DFT results

Q: What does PBEsol+D3 give for ICl3 (space group P-1) (at 2 GPa) (remark: without LO-TO splitting)?
A: The maximum zone-center phonon frequency (no LO-TO splitting) is 339 cm⁻¹.

Q: What does DFT-LDA give for TaIr2Ni (space group P4/mmm) (remark: without LO-TO splitting)?
A: The maximum zone-center phonon frequency (no LO-TO splitting) is 218 cm⁻¹.

Task: estimate the r2SCAN meta-GGA result for beta-WO3 (space group Pbcn) (at a pressure of 9 GPa) (remark: without LO-TO splitting).
Answer: maximum zone-center phonon frequency (no LO-TO splitting) 1095 cm⁻¹

Task: estimate the HSE12s result for EuMn2Bi2 (space group P-3m1) (remark: not the ground state; without LO-TO splitting).
Answer: maximum zone-center phonon frequency (no LO-TO splitting) 161 cm⁻¹

Q: What does GFN1-xTB (tight binding) give for ordered W0.5Mo0.5S1.5Se0.5 (space group P3m1) (+3.6% uniaxial deformation along [0001], cell otherwise fixed) (remark: doubtful: it relaxed to a cell whose proportions differ from the given one's by over 8%; without LO-TO splitting)?
A: The maximum zone-center phonon frequency (no LO-TO splitting) is 418 cm⁻¹.

Q: What does MACE-MPA-0 (machine-learned potential) give for Hf2Sn (space group I4/mmm) (lattice parameters set to Ti2Sn values) (remark: without LO-TO splitting)?
A: The maximum zone-center phonon frequency (no LO-TO splitting) is 202 cm⁻¹.

Q: What does PET-OMAD-S (machine-learned potential) give for ordered Sn0.125Ge0.75Si0.125 (space group R3m) (remark: without LO-TO splitting)?
A: The maximum zone-center phonon frequency (no LO-TO splitting) is 372 cm⁻¹.

Q: What does r2SCAN meta-GGA give for zinc-blende Si0.5Ge0.5 (remark: without LO-TO splitting)?
A: The maximum zone-center phonon frequency (no LO-TO splitting) is 416 cm⁻¹.
When Si0.5Ge0.5 (diamond-type random alloy, Fd-3m) is measured, the highest zone-centre phonon is 490 cm⁻¹ (film, 300 K, Raman scattering).

Task: estimate the GGA-PBEsol result for CsSiSe3 (space group P-1) (remark: without LO-TO splitting).
Answer: maximum zone-center phonon frequency (no LO-TO splitting) 458 cm⁻¹

Q: What does HISS give for TiRhAl5 (space group P4/mmm) (remark: without LO-TO splitting)?
A: The maximum zone-center phonon frequency (no LO-TO splitting) is 368 cm⁻¹.

Q: What does GGA-PBEsol give for ScAgSe2 (space group P3m1) (remark: without LO-TO splitting)?
A: The maximum zone-center phonon frequency (no LO-TO splitting) is 258 cm⁻¹.

Q: What does GGA-PBEsol give for HfRe (space group Pm-3m) (remark: without LO-TO splitting)?
A: The maximum zone-center phonon frequency (no LO-TO splitting) is 175 cm⁻¹.